[optB88-vdW] Mo4SSe7 [P3m1, no. 156]: effective mass of electrons = 0.61 m₀
[AM05] Bi2NaSb2Sc [Pm, no. 6] (remark: doubtful): Fermi-level density of states = 0.503 states/eV per atom
[PBE] BeCd2O3 [Imm2, no. 44]: enthalpy of formation = -1.45 eV atom⁻¹
[PBEsol] Ag2MnS4Sn [I-42m, no. 121]: lattice constant a = 5.566 Å, unit-cell edge length c = 11.66 Å, theoretical density = 4.757 g/cm3, average nearest-neighbor distance = 2.411 Å; vs expt.: Ag2MnS4Sn (agmantinite, orthorhombic, Pmn21): density = 4.574 g/cm³ (natural mineral, from X-ray cell)
[PBEsol] K3BiSbCl9 [P3m1]: effective mass of electrons = 0.91 m₀
[GW (G₀W₀@PBE)] B4 MgO: calculated band gap = 5.66 eV; vs expt.: MgO (Fm-3m): band gap = 7.8 eV
[PBEsol] B1 ClLi: lattice constant a = 5.061 Å, theoretical density = 2.172 g/cm3, average nearest-neighbor distance = 2.530 Å, distance from chlorine to the closest atom in its first coordination shell = 2.530 Å, longest Cl bond length in the first coordination shell = 2.530 Å; vs expt.: a = 5.14 Å (rock-salt, 323 K, salt in PDMS foam, dry N2, partly dehydrated, in situ XRD), density = 2.07 g/cm³ (rock-salt)
[PBE+D3(BJ)] HfPtS4 [P2/m]: hole effective mass (harmonic mean over directions) = 0.575 m₀
[PBEsol] C4Ta5Ti3 [P3m1, no. 156]: enthalpy of formation = -0.57 eV atom⁻¹
[r2SCAN] GeSeTh [I4/mmm, no. 139], +2.4% uniaxial strain along [100]: total energy per atom referenced to zero strain = 5.748 meV/atom, uniaxial stress (tension positive) = 3.168 GPa
[PET-MAD-S 1.6 (machine-learned potential)] In2Al2AsSb3 [Imm2], at 0.5 GPa: atomic volume = 24.5 Å³/atom
[PBEsol] Se [P3221, no. 154], at 4.5 GPa: ΘD (elastic) = 291.1 K; vs expt.: Se (hexagonal, P3121) at ambient pressure: Debye temperature = 150 K (low-temperature value)
[LDA] YCo3 [R-3m], -2.4% biaxial strain in the (0001) plane: mean density of states in a window of roughly ±0.4 eV centred on EF = 1.496 states/eV per atom, spin polarization near EF = -30.42 %, largest local spin magnetic moment μ_spin = 1.016 Bohr magnetons; vs expt.: unstrained YCo3 (R-3m): ordered moment = 0.4 μB (single crystal, for Co, polarised neutron diffraction)
[MACE-MPA-0+D3(BJ) (machine-learned potential)] S3Sb4Te3 [R3m, no. 160]: atomic volume = 27.5 Å³/atom
[rev-vdW-DF2] MoN2Ti [P-3m1, no. 164]: ⟨vF⟩ = 3.645 10⁵ m/s
[HSE06] InGaAl2P4 [R3m]: calculated direct band gap = 2.224 eV
[MACE-MPA-0 (machine-learned potential)] AlGaIn2O6 [R3, no. 146]: incompressibility = 168 GPa
[SevenNet-0 (machine-learned potential)] GaNbO4 [Pmc21, no. 26]: enthalpy of formation = -2.12 eV atom⁻¹
[PBE] Ge2SSe, sheet: frequency of the lowest Γ-point optical mode (negative values denote imaginary frequencies) = 77.93 cm⁻¹
[WC] HLiNb2O6 [R3, no. 146], at 6 GPa (remark: doubtful): effective mass of electrons = 1.49 m₀
[RPBE] BaAl4 [I4/mmm], +4.5% biaxial strain in the (001) plane: atomic volume = 25.4 Å³/atom
[LDA] BrCsHTl [P4mm, no. 99]: effective mass of electrons = 0.30 m₀
[MACE-MPA-0 (machine-learned potential)] L12 TiCo3 [Pm-3m] (remark: without LO-TO splitting): maximum zone-center phonon frequency (no LO-TO splitting) = 282 cm⁻¹
[PBE+U] CaMn2NdO6 [Pmn21, no. 31]: atomic volume = 11.5 Å³/atom